formula & symmetry & functional & remark & volume [Å³/atom] & experiment \\
\hline
NbP & P-6m2 & PET-OMAD-S (machine-learned potential) & - & 15.5 & - \\
FeCo$_3$ & Pm$\bar{3}$m, No. 221 & GGA-PBE & - & 11.1 & - \\
manganese selenide & Fm$\bar{3}$m, No. 225 & GGA-PBE & - & 19.5 & MnSe (P63mc): volume = 24.70 Å³/atom (diffraction) \\
Ag$_2$NaPS$_4$ & I$\bar{4}$2m, No. 121 & MACE-MPA-0+D3(BJ) (machine-learned potential) & doubtful: it relaxed to a cell whose proportions differ from the given one's by over 8% & 21.5 & - \\